Simulation summary

HgTe [I-4m2] was studied in GGA-PBEsol (remark: doubtful), where its shear modulus (Hill average) equals 12.83 GPa, its Young's modulus (Hill average) equals 34.94 GPa, its elastic constant C11 equals 64.09 GPa, its elastic constant C12 equals 24.92 GPa, its elastic constant C13 equals 37.42 GPa and its elastic constant C33 equals 51.14 GPa. Experiment gives HgTe (F-43m) a shear modulus of 14.6 GPa (290 K, Hill average from single-crystal stiffnesses) and a Young's modulus of 39.4 GPa (290 K, Hill average from single-crystal stiffnesses).
Within GGA-PBEsol, β-SnTe is found to have a shear modulus (Hill average) of 30.85 GPa, a Young's modulus (Hill average) of 76.05 GPa, an elastic constant C11 of 137.8 GPa, an elastic constant C12 of 2.18 GPa, an elastic constant C44 of 17.06 GPa and a Poisson's ratio (Hill average) of 0.233. Experiment gives SnTe (Fm-3m) a shear modulus of 20.8 GPa (isotropic average of measured elastic constants), a Young's modulus of 51.2 GPa (ultrasonic pulse echo), a C11 of 112.5 GPa (298 K), a C12 of 7.5 GPa (298 K), a C44 of 9.69 GPa (298 K) and a Poisson's ratio of 0.3 (ultrasonic pulse echo).
AlGaAs2 [#156] was studied in r2SCAN+D4, where its shear modulus (Hill average) equals 45.18 GPa, its Young's modulus (Hill average) equals 113.4 GPa, its elastic constant C11 equals 143.1 GPa, its elastic constant C12 equals 50.69 GPa and its elastic constant C13 equals 33.09 GPa.
CdZnPF [P-6m2] was studied in PET-MAD-S 1.6 (machine-learned potential), where its shear modulus (Hill average) equals 29.04 GPa, its Young's modulus (Hill average) equals 77.07 GPa, its elastic constant C11 equals 115.1 GPa, its elastic constant C12 equals 63.95 GPa, its elastic constant C13 equals 38.63 GPa and its elastic constant C33 equals 155.5 GPa.
In6P3As2Sb [P-4m2] was studied in GGA-PBEsol (remark: doubtful), where its shear modulus (Hill average) equals 24.97 GPa, its Young's modulus (Hill average) equals 65.51 GPa, its elastic constant C11 equals 91.18 GPa, its elastic constant C12 equals 37.42 GPa, its elastic constant C13 equals 45.60 GPa and its elastic constant C33 equals 81.82 GPa.
ZrMoN2 [#187] was studied in PET-OMAD-S (machine-learned potential), where its shear modulus (Hill average) equals 118.5 GPa, its Young's modulus (Hill average) equals 311.0 GPa, its elastic constant C11 equals 419.5 GPa, its elastic constant C12 equals 195.5 GPa, its elastic constant C13 equals 208.3 GPa and its elastic constant C33 equals 428.9 GPa.
Within PET-MAD-S 1.6 (machine-learned potential), Mo3TaAs4 [#187] is found to have a shear modulus (Hill average) of 121.7 GPa, a Young's modulus (Hill average) of 295.0 GPa, an elastic constant C11 of 275.6 GPa, an elastic constant C12 of 85.51 GPa, an elastic constant C13 of 109.5 GPa and an elastic constant C33 of 410.7 GPa.
Within MACE-MPA-0 (machine-learned potential), CrRuAs2 [Pmc21] is found to have a shear modulus (Hill average) of 56.75 GPa, a Young's modulus (Hill average) of 145.2 GPa, a Poisson's ratio (Hill average) of 0.279, a longitudinal speed of sound in a polycrystal of 4.731 km/s, a transverse speed of sound in a polycrystal of 2.620 km/s and an elastic Debye temperature of 350.7 K.
Within PET-OMAD-S+D3(BJ) (machine-learned potential), Sc2YN3 [#164] is found to have a shear modulus (Hill average) of 155.8 GPa, a Young's modulus (Hill average) of 370.3 GPa, an elastic constant C11 of 396.9 GPa, an elastic constant C12 of 97.12 GPa, an elastic constant C13 of 96.40 GPa and an elastic constant C33 of 407.6 GPa.
NiCoFeCr [#25] was studied in MACE-MPA-0 (machine-learned potential), where its shear modulus (Hill average) equals 91.65 GPa, its Young's modulus (Hill average) equals 233.5 GPa, its Poisson's ratio (Hill average) equals 0.274, its longitudinal speed of sound in a polycrystal equals 5.923 km/s, its transverse speed of sound in a polycrystal equals 3.305 km/s and its elastic Debye temperature equals 490.3 K. Experimentally, NiCoFeCr (Fm-3m) has a shear modulus of 84 GPa (polycrystal) and a Young's modulus of 215 GPa (polycrystal). Experimentally, NiCoFeCr (fcc, Fm-3m) has a Poisson's ratio of 0.28 (polycrystal), a longitudinal speed of sound of 5.861 km/s (polycrystal) and a transverse speed of sound of 3.22 km/s (polycrystal).
Within SevenNet-l3i5 (machine-learned potential), Nb2CO [#166] is found to have a shear modulus (Hill average) of 29.10 GPa, a Young's modulus (Hill average) of 82.11 GPa, an elastic constant C11 of 249.6 GPa, an elastic constant C12 of 114.2 GPa, an elastic constant C13 of 98.04 GPa and an elastic constant C33 of 261.7 GPa.
Within optB88-vdW, Pt3S2Se4 [#12] (remark: doubtful: it relaxed to a cell whose proportions differ from the given one's by over 8%) is found to have a shear modulus (Hill average) of 30.86 GPa, a Young's modulus (Hill average) of 75.95 GPa, a Poisson's ratio (Hill average) of 0.231, a longitudinal speed of sound in a polycrystal of 3.228 km/s, a transverse speed of sound in a polycrystal of 1.910 km/s and an elastic Debye temperature of 228.1 K.
Ga2AsSb [P3m1] (on the lattice of Al2AsSb) was studied in PET-OMat-S+D3(BJ) (machine-learned potential), where its shear modulus (Hill average) equals 30.06 GPa, its Young's modulus (Hill average) equals 76.72 GPa, its elastic constant C11 equals 101.0 GPa, its elastic constant C12 equals 42.17 GPa, its elastic constant C13 equals 25.61 GPa and its elastic constant C33 equals 125.6 GPa.
rock-salt InN [Fm-3m] (on the lattice of ZrN) was studied in BLYP, where its shear modulus (Hill average) equals 108.8 GPa, its Young's modulus (Hill average) equals 275.4 GPa, its elastic constant C11 equals 322.0 GPa, its elastic constant C12 equals 132.9 GPa, its elastic constant C44 equals 119.5 GPa and its Poisson's ratio (Hill average) equals 0.266.
GaIn2Sb3 [#44] was studied in GGA-PBEsol, where its shear modulus (Hill average) equals 23.41 GPa, its Young's modulus (Hill average) equals 59.91 GPa, its Poisson's ratio (Hill average) equals 0.280, its Vickers hardness (empirical estimate) equals 3.535 GPa, its longitudinal speed of sound in a polycrystal equals 3.676 km/s and its transverse speed of sound in a polycrystal equals 2.034 km/s.
Within PET-OMat-S (machine-learned potential), TiSiC2 [#160] is found to have a shear modulus (Hill average) of 68.31 GPa, a Young's modulus (Hill average) of 181.0 GPa, an elastic constant C11 of 316.5 GPa, an elastic constant C12 of 99.38 GPa, an elastic constant C13 of 92.69 GPa and an elastic constant C33 of 347.8 GPa.
Within SevenNet-l3i5 (machine-learned potential), Pd4GePb [#187] is found to have a shear modulus (Hill average) of 12.64 GPa, a Young's modulus (Hill average) of 36.77 GPa, an elastic constant C11 of 165.8 GPa, an elastic constant C12 of 156.0 GPa, an elastic constant C13 of 97.96 GPa and an elastic constant C33 of 182.9 GPa.
Within GGA-PBE, Mg2AsBr [#160] is found to have a shear modulus (Hill average) of 9.38 GPa, a Young's modulus (Hill average) of 24.53 GPa, an elastic constant C11 of 57.92 GPa, an elastic constant C12 of 32.40 GPa and an elastic constant C13 of 8.97 GPa.
Within PET-MAD-S 1.6 (machine-learned potential), Ru5Nb2Ta2Ti [#123] is found to have a shear modulus (Hill average) of 50.91 GPa, a Young's modulus (Hill average) of 139.6 GPa, an elastic constant C11 of 238.3 GPa, an elastic constant C12 of 147.4 GPa, an elastic constant C13 of 160.5 GPa and an elastic constant C33 of 209.2 GPa.
Within PET-OMat-S (machine-learned potential), Pb2Si3C5 [#156] is found to have a shear modulus (Hill average) of 94.60 GPa, a Young's modulus (Hill average) of 231.9 GPa, an elastic constant C11 of 276.0 GPa, an elastic constant C12 of 71.42 GPa, an elastic constant C13 of 61.83 GPa and an elastic constant C33 of 329.3 GPa.
Within MACE-MPA-0 (machine-learned potential), AuInO2 [R-3m] is found to have a shear modulus (Hill average) of 37.25 GPa, a Young's modulus (Hill average) of 100.2 GPa, an elastic constant C11 of 144.1 GPa, an elastic constant C12 of 66.54 GPa, an elastic constant C13 of 84.56 GPa and an elastic constant C33 of 249.9 GPa.
1T-VCl2 was studied in DFT-LDA (remark: not the ground state), where its shear modulus (Hill average) equals 19.61 GPa, its Young's modulus (Hill average) equals 49.95 GPa, its elastic constant C11 equals 98.52 GPa, its elastic constant C12 equals 29.61 GPa, its elastic constant C13 equals 18.90 GPa and its elastic constant C33 equals 38.10 GPa.
Within PET-OMat-S (machine-learned potential), Hg5S2Se2Te [#160] is found to have a shear modulus (Hill average) of 14.59 GPa, a Young's modulus (Hill average) of 39.12 GPa, an elastic constant C11 of 59.78 GPa, an elastic constant C12 of 33.09 GPa, an elastic constant C13 of 27.66 GPa and an elastic constant C33 of 71.68 GPa.
Within PET-OMat-S (machine-learned potential), Mn3Ir3Sn2 [P4mm] is found to have a shear modulus (Hill average) of 65.09 GPa, a Young's modulus (Hill average) of 166.2 GPa, an elastic constant C11 of 179.8 GPa, an elastic constant C12 of 68.34 GPa, an elastic constant C13 of 111.7 GPa and an elastic constant C33 of 191.8 GPa.
Within PET-OMAD-S (machine-learned potential), B6Al2P7As [P3m1] is found to have a shear modulus (Hill average) of 74.15 GPa, a Young's modulus (Hill average) of 185.8 GPa, an elastic constant C11 of 208.1 GPa, an elastic constant C12 of 55.52 GPa, an elastic constant C13 of 81.43 GPa and an elastic constant C33 of 303.9 GPa.
Within PET-OMat-S (machine-learned potential), InGa2P2As [P3m1] is found to have a shear modulus (Hill average) of 37.38 GPa, a Young's modulus (Hill average) of 93.76 GPa, an elastic constant C11 of 117.9 GPa, an elastic constant C12 of 38.90 GPa, an elastic constant C13 of 31.49 GPa and an elastic constant C33 of 133.1 GPa.
Within MACE-MPA-0 (machine-learned potential), ZnHg3S2Se2 [#156] is found to have a shear modulus (Hill average) of 12.86 GPa, a Young's modulus (Hill average) of 35.13 GPa, an elastic constant C11 of 57.01 GPa, an elastic constant C12 of 36.44 GPa, an elastic constant C13 of 31.13 GPa and an elastic constant C33 of 85.67 GPa.
Within SevenNet-l3i5 (machine-learned potential), ZnLa6SiC2 [#123] is found to have a shear modulus (Hill average) of 25.24 GPa, a Young's modulus (Hill average) of 66.54 GPa, an elastic constant C11 of 105.8 GPa, an elastic constant C12 of 34.83 GPa, an elastic constant C13 of 39.53 GPa and an elastic constant C33 of 110.2 GPa.
Within MACE-MPA-0 (machine-learned potential), SnGeSi6 [#160] is found to have a shear modulus (Hill average) of 38.19 GPa, a Young's modulus (Hill average) of 98.23 GPa, an elastic constant C11 of 131.3 GPa, an elastic constant C12 of 52.05 GPa, an elastic constant C13 of 45.72 GPa and an elastic constant C33 of 139.4 GPa.
Within PET-OMat-S (machine-learned potential), TiNaNI [#160] is found to have a shear modulus (Hill average) of 31.03 GPa, a Young's modulus (Hill average) of 79.26 GPa, an elastic constant C11 of 142.9 GPa, an elastic constant C12 of 53.05 GPa, an elastic constant C13 of 23.25 GPa and an elastic constant C33 of 80.72 GPa.
In3Al3As3Bi2Sb [#8] was studied in MACE-MPA-0 (machine-learned potential), where its shear modulus (Hill average) equals 13.25 GPa, its Young's modulus (Hill average) equals 35.92 GPa, its Poisson's ratio (Hill average) equals 0.355, its longitudinal speed of sound in a polycrystal equals 3.296 km/s, its transverse speed of sound in a polycrystal equals 1.562 km/s and its elastic Debye temperature equals 167.8 K.
Hf2SrBaO6 [#225] was studied in GGA-PBEsol, where its shear modulus (Hill average) equals 107.6 GPa, its Young's modulus (Hill average) equals 268.3 GPa, its elastic constant C11 equals 364.9 GPa, its elastic constant C12 equals 81.88 GPa and its elastic constant C44 equals 89.51 GPa.